When In4Se3S [P3m1] is calculated with HSE06@PBE, the calculated largest gap near EF is 1.077 eV and the calculated HOMO-LUMO energy gap ΔEHL is 1.077 eV.
We ran DFT (r2SCAN) on a neutral vacant Cd site (Va_Cd) (site 1 of 3) in Cd5O6Zn [P-3m1, #164] (36-site supercell) and found that its calculated largest gap near EF is 0.291 eV and its calculated HOMO-LUMO energy gap ΔEHL is 0.000 eV. In the lab, Cd5O6Zn (alloy, Fm-3m) shows a band gap of 1.09 eV (film, ARPES).
When a neutral vacant Sn site (Va_Sn) in AsBr2RbSn2 [P-6m2, #187] (24-site supercell) is calculated with PW91, the calculated largest gap near EF is 0.557 eV and the calculated HOMO-LUMO energy gap ΔEHL is 0.557 eV.
We ran DFT (PBEsol) on α-CdIn2Se4 and found that its calculated largest gap near EF is 0.861 eV and its calculated HOMO-LUMO energy gap ΔEHL is 0.861 eV. Measurements on it find a band gap of 1.55 eV (α, indirect, photoconductivity).
When Mg8S4Se3Te [P3m1, #156] is calculated with HSE06@PBE, the calculated largest gap near EF is 2.090 eV and the calculated HOMO-LUMO energy gap ΔEHL is 2.090 eV.
We ran DFT (PBEsol) on a neutral vacant O site (Va_O) in galaxite (Al2MnO4) (28-site supercell) and found that its calculated largest gap near EF is 1.136 eV and its calculated HOMO-LUMO energy gap ΔEHL is 1.136 eV.
We ran PBE0 on SnGeSi14 [P-42m] and found that its calculated largest gap near EF is 1.560 eV and its calculated HOMO-LUMO energy gap ΔEHL is 1.560 eV.
When Zr incorporated on the Ta sublattice (Zr_Ta) in O5Ta2 [Pbam, #55] (1/8 substitution) is calculated with DFT (PBEsol), the calculated largest gap near EF is 2.977 eV and the calculated HOMO-LUMO energy gap ΔEHL is 0.000 eV. Measurements on O5Ta2 (phase not stated) find a band gap of 4.0 eV (n-type).
When Ba6BiN2Sb [P-6m2, #187] is calculated with BLYP, the calculated largest gap near EF is 0.859 eV and the calculated HOMO-LUMO energy gap ΔEHL is 0.859 eV.
When neutral interstitial O (O_i) in schiavinatoite (BNbO4) (36-site supercell) is calculated with PBE0, the calculated largest gap near EF is 4.995 eV and the calculated HOMO-LUMO energy gap ΔEHL is 4.995 eV.
We ran HSE06@PBE on a neutral vacant Te site (Va_Te) (site 5 of 6) in Bi3SbTe6 [Cm, #8] (30-site supercell) and found that its calculated largest gap near EF is 0.387 eV and its calculated HOMO-LUMO energy gap ΔEHL is 0.387 eV.
When N substituting for O (site 2 of 3) in GeSi3O8 [C2/m] (12.5% N) is calculated with HSE06@PBE (remark: doubtful), the calculated largest gap near EF is 2.626 eV.